Calculated properties

formula & space group & case & theory & remark & result & expt. \\
\hline
γ-VH2 & Fm-3m & - & PW91 & - & average Fermi velocity 3.411 10⁵ m/s; Hill shear modulus 94.01 GPa; Young's modulus (Voigt–Reuss–Hill average) 240.4 GPa; elastic stiffness coefficient c11 298.0 GPa; elastic stiffness coefficient c12 122.5 GPa; elastic stiffness coefficient c44 98.44 GPa & - \\
PtCoO2 & R-3m & +3% uniaxial strain along [0001], other dimensions held & PBEsol & - & average Fermi velocity 5.443 10⁵ m/s; E_strained − E_unstrained 16.53 meV/atom; uniaxial stress (+ tensile, − compressive) 17.79 GPa & - \\
L12 PdCu3 & Pm-3m & - & r²SCAN & doubtful & average Fermi velocity 6.784 10⁵ m/s & - \\
cubic LiGa₃ & No. 221 & on the lattice of LiAl3 & LDA (VWN) & doubtful & average Fermi velocity 12.31 10⁵ m/s & - \\
orthorhombic TaAl & No. 65 & - & r²SCAN & doubtful & average Fermi velocity 6.127 10⁵ m/s & - \\
L11 NiCu & No. 166 & +2% biaxial strain in the (0001) plane & PBEsol & - & average Fermi velocity 3.319 10⁵ m/s; largest atomic spin magnetic moment 0.101 μ_B; E_strained − E_unstrained 9.839 meV/atom; mean in-plane stress (negative in compression) 7.164 GPa & - \\
GdPd3 & Pm-3m & +0.8% biaxial strain in the (110) plane & PBEsol & - & average Fermi velocity 4.696 10⁵ m/s; largest atomic spin magnetic moment 6.805 μ_B; E_strained − E_unstrained 1.514 meV/atom; mean in-plane stress (negative in compression) 1.893 GPa & - \\
anti-NiAs-type niobium nitride & - & - & PBEsol & doubtful & average Fermi velocity 4.742 10⁵ m/s & - \\
tetragonal MgZnSe₂ & No. 123 & +2.25% shear strain between [110] and [001] & LDA & - & average Fermi velocity 3.395 10⁵ m/s & - \\
cubic gold & No. 225 & - & LDA & - & average Fermi velocity 13.47 10⁵ m/s; Hill shear modulus 25.69 GPa; Young's modulus (Voigt–Reuss–Hill average) 73.89 GPa; elastic stiffness coefficient c44 38.60 GPa; polycrystalline transverse sound velocity 1.139 km/s; elastic Debye temperature θ_D 151.5 K & shear modulus 28 GPa (fcc, 293 K), Young's modulus 80 GPa, C44 42 GPa (fcc, 298 K), transverse speed of sound 1.2 km/s (polycrystal, 295 K), Debye temperature 165 K (fcc, 0 K, calorimetric) \\
L12 Ni₃Ge & - & - & MS2 & - & average Fermi velocity 1.778 10⁵ m/s & - \\
BaPb & Cmcm & - & WC & doubtful & average Fermi velocity 3.617 10⁵ m/s & - \\
Rh & Fm-3m & - & PBE & - & average Fermi velocity 5.848 10⁵ m/s; Hill shear modulus 153.5 GPa; Young's modulus (Voigt–Reuss–Hill average) 384.1 GPa; elastic stiffness coefficient c11 412.2 GPa; elastic stiffness coefficient c12 179.8 GPa; elastic stiffness coefficient c44 184.9 GPa & shear modulus 147.1 GPa (fcc), Young's modulus 379 GPa (fcc), C11 413 GPa (single crystal), C12 194 GPa (single crystal), C44 184.1 GPa (single crystal, 300 K) \\
cubic CoAl₃ & No. 221 & -2.4% uniaxial strain along [111] & PBEsol & doubtful & average Fermi velocity 5.502 10⁵ m/s & - \\
HfNbN2 & P4/mmm & - & WC+SOC & doubtful & average Fermi velocity 8.457 10⁵ m/s & - \\
VMn & Pm-3m & +3.6% shear strain between [001] and [110] & WC & - & average Fermi velocity 4.942 10⁵ m/s; E_strained − E_unstrained 4.718 meV/atom; τ_shear 3.555 GPa & - \\